First-principles data

Task: estimate the PBEsol result for CdSnSSe (space group P-6m2).
Answer: E_f -0.4 eV atom⁻¹

Q: What does PBEsol+U give for BaVAsO6 (space group P312)?
A: The directionally averaged hole effective mass (harmonic mean) is 2.010 m_0.

Task: estimate the r²SCAN result for Mg6NiPtPd4 (space group I4/mmm) (+1.6% uniaxial strain along [001]).
Answer: volume 15 Å³ per atom

Q: What does r2SCAN+D3(BJ) give for ordered Mo0.4W0.6C (space group Amm2)?
A: The calculated band gap is 0.0 eV.

Q: What does HSE06 give for rock-salt ZrN (space group Fm-3m) (+1.6% biaxial strain in the (110) plane)?
A: The calculated band gap is 0.0 eV.
Experiment gives unstrained ZrN (NaCl type, Fm-3m) a band gap of 0 eV (a metal, no gap).

Task: estimate the revTPSS result for HfNi3 (space group Pm-3m) (on the lattice of HfIr3).
Answer: magnetization M 0.0 μ_B/atom

Q: What does PBEsol give for GdSnAl3 (space group I4mm)?
A: The DOS near E_F (about ±0.2 eV) is 0.714 states/eV per atom, the spin polarization near the Fermi level is -15.52 %, the elastic stiffness c11 is 75.36 GPa, the elastic stiffness c12 is 67.08 GPa, the elastic stiffness c13 is 54.45 GPa and the elastic stiffness c33 is 86.02 GPa.

Task: estimate the PBEsol result for BaCaPdGa (space group R3m).
Answer: DOS near E_F (about ±0.2 eV) 0.938 states/eV per atom, VRH shear modulus G 8.43 GPa, isotropic Young's modulus in the Voigt–Reuss–Hill (VRH) scheme 22.48 GPa, elastic stiffness c11 53.73 GPa, elastic stiffness c12 35.93 GPa and elastic stiffness c13 12.08 GPa

Q: What does SCAN+rVV10 give for SrAu2P (space group I-4m2) (remark: doubtful: it includes the strain energy of another functional's geometry)?
A: The E_f is -0.8 eV atom⁻¹.

Task: estimate the r²SCAN result for ordered Cd0.25Zn0.75S (space group Amm2).
Answer: lowest zone-center optical phonon frequency (negative if imaginary) 50.99 cm-1, one-third of the trace of the high-frequency dielectric tensor 5.473 and isotropically averaged refractive index n(λ → ∞) 2.339

Task: estimate the PBEsol result for ordered CuAl0.5In0.5Se0.5S0.5Te (space group P1).
Answer: volume 24 Å³ per atom

Task: estimate the HSE06 result for ordered Si0.4375Ge0.5625 (space group P3m1) (+1.6% uniaxial strain along [0001]).
Answer: calculated band gap 0.7 eV

Task: estimate the LDA result for TiVSi (space group P4/nmm).
Answer: E_f -0.7 eV atom⁻¹

Q: What does PBEsol give for Mg3Hf4Zr2 (space group P-1) (at 2 GPa)?
A: The volume is 22 Å³ per atom.

Q: What does PBEsol give for BaSrAu2P2 (space group Imm2)?
A: The E_f is -0.9 eV atom⁻¹.

Q: What does PBEsol give for LiCuSe (space group F-43m)?
A: The bulk modulus B is 65 GPa.

Q: What does HSEsol give for Y6AlCr2N3 (space group C2/m) (remark: not the ground state)?
A: The magnetization M is 0.7 μ_B/atom.

Task: estimate the r²SCAN result for AgRhS2 (space group R-3m).
Answer: effective mass of electrons 0.30 m_0

Q: What does vdW-DF2 give for ordered HgS0.5Se0.5 (space group P-4m2)?
A: The volume is 32 Å³ per atom.

Task: estimate the PBEsol result for arsenic dioxide (space group C2/c).
Answer: lowest zone-center optical phonon frequency (negative if imaginary) 83.01 cm-1, lattice thermal conductivity at 300 K, averaged over x, y and z 7.506 W m⁻¹ K⁻¹ and isotopically pure lattice thermal conductivity κ_pure at 300 K, averaged over x, y and z 7.508 W m⁻¹ K⁻¹

Task: estimate the r2SCAN-L result for iron chromium sulfide (space group C2/m).
Answer: volume 14 Å³ per atom
In experiments on FeCr2S4 (Fd-3m), the volume is 17.85 Å³/atom (diffraction).

Q: What does SG4 give for PdIn2SnBi (space group P3m1) (remark: without LO-TO splitting)?
A: The ω_max(Γ) is 166 cm-1.

Task: estimate the HSEsol result for ReIr5 (space group Cmmm).
Answer: calculated band gap 0.0 eV

Task: estimate the HSE06 result for BaMgPd2Cd2 (space group P-3m1).
Answer: E_f -0.5 eV atom⁻¹

Q: What does HSE06 give for CdZnSi2SbP3 (space group P1)?
A: The lowest zone-center optical phonon frequency (negative if imaginary) is 71.43 cm-1.

Task: estimate the HSE06 result for LaTaNbIr2 (space group F222).
Answer: calculated band gap 0.0 eV

Task: estimate the EAM (force field) result for Ta10MoW (space group C2/m) (+1.5% biaxial strain in the (001) plane).
Answer: volume 18 Å³ per atom

Q: What does r²SCAN give for BaWP3 (space group C2/m)?
A: The DOS near E_F (about ±0.2 eV) is 0.328 states/eV per atom.

Task: estimate the r²SCAN result for Sc4Nb3VSi4 (space group I-42m).
Answer: volume 18 Å³ per atom

Q: What does evGW0@PBEsol give for wurtzite indium(III) phosphide (-4.5% biaxial strain in the (10-10) plane, other dimensions held)?
A: The calculated band gap is 1.6 eV.
In experiments on InP (P63mc), the band gap is 1.42 eV (nanostructure, 300 K, photoluminescence).

Task: estimate the BEEF-vdW result for Sn3TeSe5 (space group P3m1).
Answer: DOS near E_F (about ±0.2 eV) 0.175 states/eV per atom

Q: What does BEEF-vdW give for CaSnS2 (space group P4/mmm) (+1.5% biaxial strain in the (001) plane)?
A: The energy difference ΔE with respect to the unstrained lattice is 4.037 meV/atom and the direction-averaged in-plane stress σ_ip (positive for tension) is 1.755 GPa.